[HSE06 hybrid DFT] InGa2Te3 in C2/m: computed band-gap energy = 1.8 eV
[r2SCAN+rVV10] RbMg4P3 in R-3m, #166: computed band-gap energy = 1.5 eV
[HSE06 hybrid DFT] Mg2SeS in R3m, #160: computed band-gap energy = 3.7 eV
[r2SCAN+rVV10] MgHg2S3 in Imm2, #44: computed band-gap energy = 0.9 eV
[r2SCANh] W2As2O9 in Cmce: computed band-gap energy = 3.0 eV
[DD-RSH-CAM with spin-orbit coupling] InAl2P3 in Cc: computed band-gap energy = 2.4 eV
[HSE06 hybrid DFT] K2GeAs2 in Ibam, #72: computed band-gap energy = 1.6 eV
[HSE06 hybrid DFT] alpha-Sr3(PO4)2 in R-3m: computed band-gap energy = 7.4 eV
[HSE06 hybrid DFT] Sr2YTaO6 in P21/c: computed band-gap energy = 5.5 eV [experiment: band gap = 4.7 eV (powder, diffuse reflectance)]
[r2SCAN+U] fresnoite-type Tl2V3O8: computed band-gap energy = 1.7 eV
[G0W0 with spin-orbit coupling] OsAsP in P2/m, #10: computed band-gap energy = 1.0 eV
[DD-RSH-CAM with spin-orbit coupling] LiTlCdSe3 in Cm, #8: computed band-gap energy = 1.7 eV
[HSE06 hybrid DFT] stannite Ag2CdGeSe4: computed band-gap energy = 0.8 eV
[HSE06+D3] Mg2Ga2SeS4 in P-3m1, #164: computed band-gap energy = 1.5 eV
[HSE06 hybrid DFT] Zn2GeSiP4 in I-4, #82: computed band-gap energy = 1.9 eV
[r2SCAN meta-GGA] LiYSiO4 in P21/c, #14: computed band-gap energy = 5.9 eV